Computed values

| crystal | symmetry | system | theory | remark | calculated bandgap energy [eV] | experiment |
|---|---|---|---|---|---|---|
| PtAlSi | F-43m | - | HSE | - | 0.00 | - |
| CdI2-type TiTe2 | - | in the TaTe2 lattice | r2SCAN+D3(BJ) | - | 0.00 | unstrained TiTe2 (P-3m1): band gap 0 eV (metallic, no gap) |
| Cs2AgInCl6 double perovskite | Fm-3m | - | AK13 | - | 2.08 | - |
| Sr2Mn2OTe2F2 | I4/mmm | -1.5% [110] uniaxial strain, lateral dimensions fixed | sX-LDA | - | 2.78 | - |
| PdNiGe | P4/nmm | - | PBEsol+SOC | - | 0.00 | - |
| BeHg2Se2Te | Imm2 | - | HSE | - | 0.86 | - |
| A-La2O3 | - | uniaxial [1-100] strain of -1% | HSE | - | 5.26 | unstrained La2O3 (P-3m1): band gap 6.0 eV (approximate) |
| ordered In0.5Ga0.5Bi | I-42d | - | HSE | - | 0.00 | - |
| BeCdSeTe | Pmm2 | +1% biaxial strain in the (100) plane | r2SCAN+D3(BJ) | - | 1.34 | - |
| W4Nb3 | R-3m | - | HSE | - | 0.00 | - |
| TlInBr2Cl | P1 | - | HSE | - | 1.91 | - |
| Au2AgSn | P4/mmm | - | r²SCAN | - | 0.00 | - |
| rhombohedral Al4C3 | - | - | LAK | - | 1.95 | band gap 2.3 eV (single crystal, optical absorption) |
| KCd2InSe4 | I-42m | (001) biaxial strain, ε = +2% | GGA-PBEsol | doubtful: it relaxed to a cell whose proportions differ from the given one's by over 8% | 0.60 | - |
| NaGeAs | R3m | in the NaGeP lattice | SCAN | - | 0.79 | - |
| TaNb3Mo4 | Pmm2 | - | HSEsol | - | 0.00 | - |